Computed values

Al8AsP3Sb4 in R3m (+3% uniaxial strain along [11-20]) was studied in DFT-PBEsol, where its volume per atom equals 25 Å³ per atom. Within DFT (r2SCAN), PtNiSi2 in P4mm (+1% uniaxial strain along [100]) is found to have a volume per atom of 13 Å³ per atom. Ni₈PdPtFe₂ in Pm (under uniaxial strain of -4.5% in the [001] direction) was studied in DFT-PBE, where its volume per atom equals 12 Å³ per atom. Within PET-OMat-S (machine-learned potential), AlCuPt in I4mm (P = 6 GPa) is found to have a volume per atom of 13 Å³ per atom. Ni₂CuO₃ in Cmmm was studied in DFT-PBE, where its volume per atom equals 9 Å³ per atom. wurtzite GeC in P63mc (at 4.5 GPa) was studied in PET-OMAD-S (machine-learned potential), where its volume per atom equals 12 Å³ per atom. PbSi7C8 in P3m1 was studied in DFT-PBEsol, where its volume per atom equals 11 Å³ per atom. baddeleyite (ZrO₂) ((010) in-plane biaxial strain of -0.8%) was studied in DFT-PBEsol, where its volume per atom equals 12 Å³ per atom. Experiment gives unstrained ZrO2 (P21/c) a volume of 11.73 Å³/atom (298 K, diffraction). Within revPBE, ZrSi₅C₃Ge₃ in Pm (P = 16 GPa) is found to have a volume per atom of 14 Å³ per atom. Within PBE+D3(BJ), Hf2ZrSe6 in P-3m1 (-2.4% biaxial strain in the (0001) plane) is found to have a volume per atom of 23 Å³ per atom. Al₂Ga in I4/mmm (P = 2.5 GPa) was studied in PET-OMAD-S (machine-learned potential), where its volume per atom equals 16 Å³ per atom. Li₃InO₂ in R3̄m (P = 7.5 GPa) was studied in DFT-PBEsol, where its volume per atom equals 13 Å³ per atom. Within rigid-ion Morse (force field), NiTiO3 in R3c (-1% biaxial strain in the (0001) plane) is found to have a volume per atom of 10 Å³ per atom. In experiments on unstrained NiTiO3 (R-3), the volume is 10.08 Å³/atom (diffraction). Sr2ZrTiO6 in Pmm2 was studied in DFT-PBEsol, where its volume per atom equals 13 Å³ per atom. VTaTiSi₆ in P2 ((001) in-plane biaxial strain of -1%) was studied in DFT-PBE, where its volume per atom equals 14 Å³ per atom. alpha-quartz SiO₂ in P3₂21 was studied in rigid-ion Morse (force field), where its volume per atom equals 13 Å³ per atom. As measured, SiO2 (P3221) has a volume of 12.56 Å³/atom (298 K, diffraction).